Calculated properties

Calculations on C4H7BrAtNS2 (space group Cc, No. 9) with HSE yield a calculated band gap of 3.5 eV.
With PET-OMat-S (machine-learned potential), we obtain for Ti2CoAg (space group I4/mmm, No. 139) a min. optical phonon freq. at Γ (imag. as negative) of 105.6 cm⁻¹.
Calculations on Pb2Mo2NO5 (space group P4/mmm, No. 123) with LDA yield a density of electronic states g(E) within roughly 0.2 eV on either side of the Fermi level of 0.273 states/eV per atom.
With r²SCAN, we obtain for scheelite-type SrZnF4 (+1% equibiaxial strain in (100)) a median of the energy distribution of optical transitions of 14.25 eV, an elastic strain energy of 0.335 meV per atom and a mean in-plane normal stress in the tension-positive convention of 0.723 GPa.
With r²SCAN+rVV10, we obtain for Ag5Ni3 (space group P2/m, No. 10) an average volume per atom of 14 A^3/atom.
Calculations on Mg7CdO8 (space group R-3m, No. 166) (keeping the Mg7ZnO8 lattice) with GGA-PBEsol yield a calculated direct band gap of 2.781 eV.
With GGA-PBEsol, we obtain for TaFeN4 (space group P21212, No. 18) a density of electronic states g(E) within roughly 0.4 eV on either side of the Fermi level of 0.434 states/eV per atom.
With PBEsol+SOC, we obtain for Sr2CoPd3Zn4 (space group P-4m2, No. 115) a magnetic moment of 0.0 Bohr magnetons per atom.
Calculations on FeCo3 (space group P4/mmm, No. 123) (keeping the FeRu3 lattice) with PBEsol+DMFT yield a largest persistent d-electron local moment in the paramagnet of 2.511 Bohr magnetons and a highest instantaneous on-site magnetic moment of the d electrons of 2.760 Bohr magnetons.
Calculations on LiCdPS4 (space group I-4, No. 82) with HSE yield an effective mass of electrons of 1.69 m₀.
With GGA-PBEsol, we obtain for SnPbSi6C4Ge4 (space group Amm2, No. 38) an average volume per atom of 17 A^3/atom.
With GGA-PBEsol, we obtain for ε-Co3N (nonmagnetic calculation) an average volume per atom of 9 A^3/atom.
With LDA, we obtain for C2H16Ga9N (space group P21, No. 4) (remark: doubtful) an orientationally averaged effective hole mass (harmonic average) of 1.248 m₀.
Calculations on ZnPo (space group F-43m, No. 216) with r²SCAN yield a cell length a of 6.326 Å, a ρ of 7.199 g/cm^3 and a ⟨dNN⟩ of 2.739 Å. Experiment gives it a = 6.309 Å (X-ray powder diffraction) and a density of 7.2 g/cm³ (sphalerite).
Calculations on C5H8S3 (space group C2/c, No. 15) with r²SCAN+D3(BJ) yield an average volume per atom of 12 A^3/atom.
With PET-OMat-S (machine-learned potential), we obtain for AgCo8 (space group I4/mmm, No. 139) a ΔHf of 0.1 eV per atom.